First-principles data

spinel Cr2MnS4
functional: rVV10
lattice parameter a: 10.082 Å
lab value: a = 10.07 Å (spinel)

AuCu3-type Pd3La
functional: r2SCAN
ΔHf: -0.82 eV atom⁻¹

Ag2RbSbS4 (space group P3_221)
functional: PBE+D3
cell volume per atom: 26.2 A^3/atom
lab value: volume = 26.49 Å³/atom (diffraction)

Ge
functional: r²SCANh
cell volume per atom: 22.6 A^3/atom
lab value: volume = 22.63 Å³/atom (298 K, diffraction)

SrN2O6 (space group Pa-3)
functional: PBE0
lattice parameter a: 7.845 Å
lab value: a = 7.826 Å (cubic)

calcium oxide (CaO)
functional: revPBE
lattice parameter a: 4.874 Å
lab value: a = 4.811 Å (cubic)

wurtzite MgTe
functional: r²SCAN0
lattice parameter a: 4.568 Å
unit cell dimension c: 7.410 Å
lab value: a = 4.53, c = 7.406 Å (wurtzite, 300 K)

Li6Rb5B11O22 (space group C2), geometry optimized with r2SCAN
functional: B3LYP
computed minimum direct band gap: 6.54 eV